At the PBEsol+D3 level, In2Ga3Sb5 (Cm, #8) (remark: doubtful: it includes the strain energy of another functional's geometry) shows a formation energy from the elements of -0.09 eV/atom.
According to HSE06 hybrid DFT, CsKSF6 (P312, #149) has a calculated VBM–CBM gap of 5.35 eV.
At the r2SCAN meta-GGA level, SiGe3C (Imm2, #44) shows a volume per atom of 17.5 Å³ per atom.
According to rev-vdW-DF2, HfSbO4 (C2/m, #12) has a volume per atom of 14.3 Å³ per atom.
At the r2SCAN meta-GGA level, MnCo3Pt2Ni2 (P-4m2) (at 16 GPa) shows a cell length a of 3.597 Å, a unit-cell edge length c of 7.157 Å, a calculated density of 13.26 g cm⁻³, a nearest-neighbor distance averaged over all atoms of 2.505 Å, a minimum distance from Co to its nearest neighbors of 2.483 Å and a longest center-to-vertex distance in the Co coordination polyhedron of 2.593 Å.
According to HSE06+D3, HgB2C8N8 (P-3m1, #164) (at 1.5 gigapascals) has a me* of 1.18 m₀.
According to PET-OMat-S (machine-learned potential), BaPdSi (P2_13, #198) has a formation energy from the elements of -0.68 eV/atom.
According to DFT (PBEsol), FeB-type MnB (Pnma, #62) (+1.5% [010] uniaxial strain) has a net spin moment of 0.88 μB/atom. Experiment gives unstrained MnB (Pnma) a saturation moment per atom of 0.96 μB.
At the HISS+SOC level, NaNbTe2 (P-6m2, #187) shows an elastic stiffness c13 of 26.31 GPa, an elastic stiffness c33 of 97.23 GPa, an elastic stiffness c44 of 16.65 GPa, a Poisson's ratio νH in the Hill approximation of 0.276, a vL (polycrystal) of 3.823 km/s and a shear sound speed (polycrystalline) of 2.127 km/s.
At the HSEsol level, Ge2Sb2Se5 (Cm) (+1% uniaxial strain along [100]) (remark: doubtful: the cells may differ in a second way, such as a distortion that only some of them made, so their differences needn't come from the stated change) shows a calculated smallest valence-to-conduction band gap at the same k-point of 0.287 eV.
According to HSE06 hybrid DFT, LiHg2TlS4 (I-42m, #121) has a calculated VBM–CBM gap of 1.37 eV.
At the TASK level, Au2SiS2Se (Imm2, #44) shows a density of states within about 0.2 eV of the Fermi energy of 0.075 states/eV per atom.
According to r2SCAN meta-GGA, CdSe (P6_3/mmc, #194) has a volume per atom of 23.3 Å³ per atom. When CdSe (P63mc) is measured, the volume is 28.05 Å³/atom (diffraction).
At the r2SCAN meta-GGA level, Hf2TaTiCr8 (P-4m2, #115) shows a bulk elastic modulus of 218 GPa.
At the GW (G₀W₀@r2SCAN) level, PF3 (Ama2, #40) ((100) plane strained biaxially by -1.5%) shows a calculated VBM–CBM gap of 10.20 eV.
According to HSE06 hybrid DFT, Sc3Sn2N4 (R-3m, #166) has a formation energy from the elements of -0.84 eV/atom.
At the r2SCAN meta-GGA level, CaLaZn (I4mm) (+1.6% uniaxial strain along [100], other dimensions held) shows a density of states within about 0.2 eV of the Fermi energy of 0.891 states/eV per atom, a Fermi velocity averaged over the Fermi surface of 2.724 10⁵ m/s, a strain energy Es of 1.399 meV/atom and a uniaxial normal stress (compression negative) of 0.886 GPa.
According to optB86b-vdW+SOC, PuAl2 (Fd-3m) (remark: not the ground state) has a largest local magnetic moment (spin contribution) of 4.733 μB and a magnitude of the largest atomic orbital magnetic moment of 2.156 μB.
According to OFR2, Zr3TaSe8 (C2/m, #12) has a density of states within about 0.4 eV of the Fermi energy of 0.339 states/eV per atom.
According to r2SCAN meta-GGA, SnNb2O6 (C2/c) (+4.5% biaxial strain in the (001) plane) has a volume per atom of 13.8 Å³ per atom. When unstrained SnNb2O6 (C2/c) is measured, the volume is 12.87 Å³/atom (diffraction).
According to DFT (PBEsol), B1 InAs (at 1 gigapascals) has a volume per atom of 22.3 Å³ per atom. In the lab, InAs (F-43m) at ambient pressure shows a volume of 27.79 Å³/atom (diffraction).
According to r2SCAN+D3(BJ), C2ClNO (P-1, #2) (at 1.5 gigapascals) has a me* of 2.68 m₀.
According to r2SCAN+rVV10, VAg3 (Pm-3m) has a density of states within about 0.2 eV of the Fermi energy of 0.492 states/eV per atom, a Fermi velocity averaged over the Fermi surface of 3.984 10⁵ m/s, a spin polarisation in the vicinity of the Fermi level of 22.41 % and a largest local magnetic moment (spin contribution) of 2.771 μB.
According to r2SCAN meta-GGA, CrV2MoN4 (P-3m1, #164) ((0001) plane strained biaxially by +1%) has a calculated VBM–CBM gap of 0.00 eV.